DFT results

3C-SiC in F-43m
functional: DD-r2SCANH
calculated band gap: 2.6 eV
experiment: band gap = 2.2 eV (β (cubic, diamond-type))

Ti4Al2ON in P-3m1
functional: r2SCAN
calculated band gap: 0.0 eV

Ba3Cr4P4 in I4/mmm
functional: HSE06
calculated band gap: 0.0 eV

Mg2Si in Fm-3m
functional: r2SCAN
calculated band gap: 0.4 eV
experiment: band gap = 0.78 eV (optical indirect gap)

Cu4NiGa3Te8 in P-4
functional: r2SCAN
calculated band gap: 0.0 eV

Cu2MgTiO4 in C2/m
functional: HSE06
calculated band gap: 2.2 eV

Sr2CuSiI in P63/mmc
functional: r2SCAN+rVV10
calculated band gap: 0.0 eV

π-LuBO3
functional: HSE06
calculated band gap: 7.4 eV